DFT results

Crystal	Symmetry	Case	Theory	Remark	Result	lab value
TaSn₃C	Pm3̄m	-	SevenNet-l3i5 (machine-learned potential)	-	volume 20.5 Å³/atom	-
Al₃PBi₂	P3m1	-	PET-OMAD-S (machine-learned potential)	metallic, and in good metals electrons carry most of the heat; the lattice part leaves out scattering by electrons, so may be too high	lowest optical phonon at the zone centre (negative if imaginary) 32.02 cm⁻¹; mean lattice thermal conductivity at 300 K 6.458 W/(m K); lattice thermal conductivity across the c axis at 300 K 7.196 W/(m K); lattice thermal conductivity along the c axis at 300 K 4.981 W/(m K); mean lattice thermal conductivity at 300 K with a single isotope of each element 6.458 W/(m K)	-
HfZn₂O₄	Cmmm	-	HSE06 hybrid DFT	-	calculated band gap 3.91 eV	-
Al₂CaTe₄	P4/nbm	+1% biaxial strain in the (001) plane	DFT (PBEsol)	-	volume 30.7 Å³/atom	-
Nb₂W	P1̄	-	HISS	-	calculated band gap 0.00 eV	-
ZrCaP₂O₈	P3̄m1	-	r2SCAN meta-GGA	-	mean electron mass 0.78 m_e	-
AgScSSe	R3m	-	SevenNet-l3i5 (machine-learned potential)	-	volume 22.9 Å³/atom	-
AlGa₃As₂Sb₂	R3m	-2% uniaxial strain along [1-100]	GAM	without LO-TO splitting	top optical phonon 333 cm-1	-
Hf₃ZrCN₃	Amm2	-	DFT (PBEsol)	-	lowest optical phonon at the zone centre (negative if imaginary) 114.9 cm⁻¹; electron-phonon coupling constant λ 0.524; electrons' mean free path at 300 K 7.766 nm	-
NaKO	Cmce	-	r2SCAN meta-GGA	without LO-TO splitting	top optical phonon 414 cm-1	-
Cs3RbAu2P2	Pm	-1.5% biaxial strain in the (001) plane	r2SCAN meta-GGA	-	longest distance from P to its first shell of neighbours 2.402 Å	-
Zn₂Ag₄Si₂Se₃S₅	P1	+4.5% uniaxial strain along [100], other dimensions held	DFT (PBEsol)	-	energy relative to the unstrained cell 15.47 meV/atom; uniaxial stress, positive in tension 4.996 GPa	-
Au₂GeTe₃	Cmc2₁	-	vdW-DF-cx	doubtful: the cells may differ in a second way, such as a distortion that only some of them made, so their differences needn't come from the stated change	energy of formation 0.20 eV/atom	-
Nb3Co2Ga3	P-62m	-	DFT (PBEsol)	-	lowest optical phonon at the zone centre (negative if imaginary) 125.9 cm⁻¹	-
paramontroseite vanadium(IV) oxide	-	+2% biaxial strain in the (001) plane	r2SCAN meta-GGA	-	lattice constant a 9.467 Å; lattice constant b 2.892 Å; lattice constant c 4.721 Å; density 4.263 g/cm³; mean distance to the nearest neighbour 1.853 Å; shortest distance from V to its first shell of neighbours 1.843 Å	VO2 (Pnma): a = 9.39, b = 2.93, c = 4.89 Å (diffraction, on the paper's own axes); unstrained VO2 (paramontroseite, orthorhombic, Pnma): density 4 g/cm³
Ga₄Al₄P₃As₄Sb	Pm	-	DFT (PBEsol)	-	bulk modulus 73 GPa	-